DFT results

* fcc Al: PBEsol elastic stiffness constant C44 44.25 GPa, ν_VRH 0.307, v_L (polycrystal) 7.199 km/s, polycrystalline transverse sound velocity 3.797 km/s, θ_D from elastic constants 500.7 K [expt.: C44 28.2 GPa (fcc, single crystal), Poisson's ratio 0.345 (fcc), longitudinal speed of sound 6400 m/s, or 6.4 km/s (298 K), transverse speed of sound 3100 m/s (fcc, 293 K), Debye temperature 428 K (referred to 0 K)]
* wurtzite InSb: r²SCAN elastic stiffness constant C44 16.66 GPa, ν_VRH 0.282, Vickers hardness H_V from an empirical formula 3.217 GPa, v_L (polycrystal) 3.545 km/s, polycrystalline transverse sound velocity 1.955 km/s, θ_D from elastic constants 197.8 K [expt.: InSb (F-43m): Poisson's ratio 0.298 (isotropic average of measured elastic constants), microindentation hardness 225 kgf/mm², longitudinal speed of sound 3.66 km/s (298 K), transverse speed of sound 1.91 km/s (293 K); InSb (zincblende, F-43m): Debye temperature 200 K (0 K)]
* Cd8S4Se3Te [P3m1]: Stillinger-Weber (force field) elastic stiffness constant C44 30.88 GPa, ν_VRH 0.252, v_L (polycrystal) 4.310 km/s, polycrystalline transverse sound velocity 2.483 km/s, θ_D from elastic constants 273.9 K
* Ru2Co5Ge2Si2 [P3m1]: MACE-MPA-0 (machine-learned potential) elastic stiffness constant C44 44.56 GPa, ν_VRH 0.372, v_L (polycrystal) 5.570 km/s, polycrystalline transverse sound velocity 2.511 km/s, θ_D from elastic constants 360.1 K
* WMoC (tungsten molybdenum carbide) [R3m]: PET-MAD-S 1.6 (machine-learned potential) elastic stiffness constant C44 89.35 GPa, ν_VRH 0.341, v_L (polycrystal) 5.780 km/s, polycrystalline transverse sound velocity 2.840 km/s, θ_D from elastic constants 411.7 K
* Li2HfMoO6 (lithium hafnium molybdenum oxide) [R3]: PET-OMAD-S (machine-learned potential) elastic stiffness constant C44 69.46 GPa, ν_VRH 0.241, v_L (polycrystal) 5.744 km/s, polycrystalline transverse sound velocity 3.357 km/s, θ_D from elastic constants 505.6 K
* 1T-SnSe2: rVV10 elastic stiffness constant C44 8.87 GPa
* wurtzite HgTe, on the lattice of CdTe: PBEsol (remark: doubtful) elastic stiffness constant C44 11.05 GPa, ν_VRH 0.369, v_L (polycrystal) 2.768 km/s, polycrystalline transverse sound velocity 1.259 km/s, θ_D from elastic constants 130.2 K [expt.: unstrained HgTe (F-43m): Poisson's ratio 0.344 (isotropic average of measured elastic constants), longitudinal speed of sound 2.76 km/s (298 K); unstrained HgTe (zincblende, F-43m): Debye temperature 143 K (T → 0 limit, from elastic constants, ultrasonic pulse superposition)]
* Al3P2As [I-4m2]: GFN1-xTB (tight binding) elastic stiffness constant C44 45.49 GPa
* Ge2SSe [R-3m]: PET-MAD-S 1.6 (machine-learned potential) elastic stiffness constant C44 54.95 GPa, ν_VRH 0.242, v_L (polycrystal) 4.573 km/s, polycrystalline transverse sound velocity 2.668 km/s, θ_D from elastic constants 318.6 K
* L10 PdNi [P4/mmm]: EAM (force field) elastic stiffness constant C44 79.22 GPa, ν_VRH 0.356, v_L (polycrystal) 4.601 km/s, polycrystalline transverse sound velocity 2.176 km/s, θ_D from elastic constants 309.0 K
* double perovskite Cs2AgSbBr6 [Fm-3m]: r²SCAN elastic stiffness constant C44 8.67 GPa, ν_VRH 0.324, v_L (polycrystal) 2.924 km/s, polycrystalline transverse sound velocity 1.491 km/s, θ_D from elastic constants 151.4 K